Simulation summary

compound & space group & system & theory & average volume per atom [Å3/atom] & measured \\
\hline
NH$_4$H & No. 216 & - & r2SCAN & 9.3 & - \\
ScNbNiC$_3$ (scandium niobium nickel carbide) & No. 129 & - & r2SCAN & 10.4 & - \\
intermetallic FeNi$_2$Pd & No. 139 & - & r2SCAN & 12.1 & - \\
CsNiTaTeSe$_2$ & No. 63 & - & r²SCAN+rVV10 & 26.4 & - \\
orthorhombic Sc3MnC4 & Immm, orthorhombic & no spin & r2SCAN & 11.1 & - \\
Sr4Ni3C5 & C2/m & - & r2SCAN & 17.7 & - \\
Cs$_2$FeCl$_4$ (cesium iron chloride) & No. 74 & - & r²SCAN+U+rVV10 & 31.0 & - \\
Ti$_2$VH$_6$ (titanium vanadium hydride) & No. 139 & - & r2SCAN & 6.9 & - \\
Ge$_2$H$_3$ICl$_2$ & No. 1 & - & rev-vdW-DF2 & 22.9 & - \\
Ba$_4$Bi$_2$O$_9$ (barium bismuth oxide) & No. 150 & - & PBE & 18.5 & - \\
KAgSe & P4/nmm & - & PBE & 26.9 & volume 25.84 Å³/atom (diffraction) \\
BaPbMnO$_4$ (barium lead manganese oxide) & No. 107 & - & r2SCAN & 14.1 & - \\
RbCo$_2$TaS$_4$ (rubidium cobalt tantalum sulfide) & No. 8 & - & r²SCAN+rVV10 & 27.1 & - \\
MgAl$_2$H$_8$ (magnesium aluminum hydride) & No. 1 & - & vdW-DF-cx & 9.9 & - \\
trigonal Rb2NaScB2O6 & P-3m1 & - & r2SCAN & 12.9 & - \\
MgHgSiS4 & I-4 & - & r²SCAN+rVV10 & 23.6 & - \\
Ca$_2$MgSi$_2$O$_7$ & No. 15 & - & r2SCAN & 11.8 & Ca2MgSi2O7 (P-421m): volume 12.81 Å³/atom (diffraction) \\
KNi$_2$S$_3$ (potassium nickel sulfide) & No. 166 & - & PBE & 21.0 & - \\
Na2Nb4O11 & C2/m & - & r2SCAN & 11.8 & Na2Nb4O11 (C2/c): volume 12.01 Å³/atom (diffraction) \\
TlAsO$_4$ & No. 88 & - & r²SCANh & 11.6 & - \\
Os$_3$Ga$_2$B$_2$ (osmium gallium boride) & No. 65 & - & PBE & 12.1 & - \\
Ta$_3$I$_7$ (tantalum iodide) & No. 205 & no spin & rev-vdW-DF2 & 34.6 & Ta3I7 (Cmce): volume 33.87 Å³/atom (diffraction) \\
KGdSe2 & R-3m & - & r2SCAN & 29.7 & - \\
KCoBr3 & R-3c & - & r²SCAN+rVV10 & 26.5 & - \\
YbCrO3 & Pnma & - & r²SCAN+U & 10.7 & - \\
CsAuBrCl$_2$ & No. 123 & - & r2SCAN & 32.1 & - \\
intermetallic Co$_2$Pt & No. 71 & - & r2SCAN & 12.5 & - \\
PbTh$_3$O$_7$ (lead thorium oxide) & No. 11 & - & r2SCAN & 15.9 & - \\
Ca$_5$Cu$_2$N$_6$ (calcium copper nitride) & No. 139 & - & r2SCAN & 15.1 & - \\
Ba2RhTaSe6 & P-3m1 & - & r2SCAN & 26.4 & - \\
Cu4SbTe3 & Pmm2 & - & r2SCAN & 23.4 & - \\
Li$_2$CdSiSe$_4$ & No. 82 & - & HSEsol & 23.6 & - \\